Simulation summary

r²SCAN run on MnFeHfN3 in P63mc finished: ΔH_f = -0.93 eV per atom
r2SCAN+U run on CuAlCrO4 in Imma finished: V/N = 9.8 Å^3/atom
r²SCAN run on Cu2CdSiTeSe3 in Cm finished: bulk modulus K = 63 GPa
r²SCAN run on TmPtScO5 in Cm (remark: 4f levels left out) finished: calculated smallest direct gap = 2.41 eV
r2SCAN+rVV10 run on NaHgBi (1 1 1) in Pnma (remark: perhaps lowered by a distortion) finished: surface formation energy = 0.37 J/m2
QSGW run on Hf2N2Se in Immm finished: QSGW direct band gap = 3.84 eV
PBEsol run on NiPd2Au in P4/mmm finished: calculated energy band gap = 0.00 eV
r²SCAN run on Cs7LiGe8 in Pa-3 finished: D_calc = 4.03 g/cm^3, energy above the convex hull of competing phases = -10 meV atom⁻¹, energy of cohesion = 2.68 eV per atom
r2SCANh run on vanadium dioxyfluoride in P1 finished: calculated smallest direct gap = 3.25 eV, D_calc = 3.68 g/cm^3, energy above the convex hull of competing phases = 22 meV atom⁻¹
r2SCAN+rVV10 run on CoSe in P-3m1 finished: V/N = 20.7 Å^3/atom; vs measured: CoSe (P63/mmc): volume = 15.12 Å³/atom (diffraction)
r²SCAN run on Co2HfGe in Pnma finished: shear modulus G = 67 GPa, Young's modulus E = 177 GPa
isotropic Eliashberg theory in r2SCAN run on Nb3Ni in Pm-3n finished: T_c (iso. Eliashberg, r2SCAN) = 9.5 K
r2SCAN+U run on KU2O6 in P4mm finished: energy above the convex hull of competing phases = 35 meV atom⁻¹
HSE06 run on MgTiO2 in R3m finished: V/N = 9.3 Å^3/atom
r2SCAN+U run on BaCo2GeO6 in R-3c finished: calculated energy band gap = 3.37 eV
r2SCAN+rVV10 run on BeGeW2Te6 in P1 finished: ΔH_f = -0.13 eV per atom
r2SCAN+U run on Ni2WO6 in P-1 finished: ΔH_f = -1.46 eV per atom
r2SCAN+U run on SrCu3O4 in Pm-3n finished: largest atom-resolved magnetic moment = 0.58 μ_B, μ_0M_s = 0.00 T, energy by which FM order is favored over the best competing order = -69 meV per magnetic atom
r²SCAN run on Ta2Au2Ge in I4/mmm finished: ΔH_f = -0.06 eV per atom
r²SCAN run on Bi2Fe4O9 in R-3c finished: magnetic moment per atom = 0.00 μB/atom
r²SCAN run on Ni2Pd2PtAg in P4/mmm, (103) surface finished: work function Φ = 4.77 eV
r²SCAN run on orthorhombic barium disilicide finished: bulk modulus K = 34 GPa; vs measured: bulk modulus = 27.94 GPa (powder, high-pressure X-ray diffraction)
r²SCAN run on Mn2Co3Be20Al5 in I-4m2 finished: D_calc = 3.69 g/cm^3, energy above the convex hull of competing phases = 10 meV atom⁻¹, energy of cohesion = 4.08 eV per atom, electronic density of states at the Fermi level N(E_F) = 0.17 per eV per atom
r²SCAN run on FeRu (10-10) in P63/mmc finished: work function Φ = 4.72 eV